Simulation summary

r²SCAN+U gives OsTi2O6 in Pmn2_1, orthorhombic a net spin moment of 0.00 Bohr magnetons per atom.
r²SCAN+rVV10 gives Cu2Ag2O3 in I4_1/amd, tetragonal a bulk modulus K of 132 GPa.
DD-r²SCANH with spin-orbit coupling predicts that BiCaNaO4 in P4_122, tetragonal has a difference between the lowest direct and fundamental band gaps (E_dir − E_g) in DD-r2SCANH of 0.03 eV.
HSE06 predicts that KFeCrV2O8(OH) in P21/m has a theoretical minimum vertical gap between the valence and conduction bands of 2.37 eV.
r²SCAN+rVV10 gives Bi2PdMn2 in P3m1, trigonal a ρ of 9.32 g/cc, an energy relative to the most stable decomposition products of 47 meV atom⁻¹, an E_coh of 3.48 eV per atom and an electronic density of states at the Fermi level N(E_F) of 0.41 per eV per atom.
r2SCAN predicts that Ru2WO6 in P-421m (remark: the magnetic order is undecided) has a maximum local magnetic moment of 0.77 μ_B, a saturation magnetisation μ_0M_s of 0.12 T, an abs(P(E_F)) of 42 % and an E(lowest non-FM order) − E(FM) of -14.1 meV per magnetic atom.
GW (G0W0 from HSE06) predicts that ZnHgF4 in C2/c, monoclinic has a theoretical band-gap energy of 5.67 eV.
r²SCAN+rVV10 gives Ca5CAs2 in P-1, triclinic a net spin moment of 0.00 Bohr magnetons per atom.
vdW-DF-cx predicts that GaSe in P2_1/c, monoclinic has a ρ of 5.50 g/cc. Measurements on GaSe (hexagonal) find a density of 5.03 g/cm³ (300 K).
r2SCAN gives Al7O2F17 in C2, monoclinic a theoretical band-gap energy of 6.87 eV.
r²SCAN+U gives Fe2O3 in C2/m a bulk modulus K of 156 GPa. As measured, Fe2O3 (R-3c) has a bulk modulus of 231 GPa (powder, X-ray diffraction under hydrostatic compression below 30 kbar).
r2SCAN gives the (001) surface of NaGaH4 in Cmcm an E_surf of 0.13 J m-2.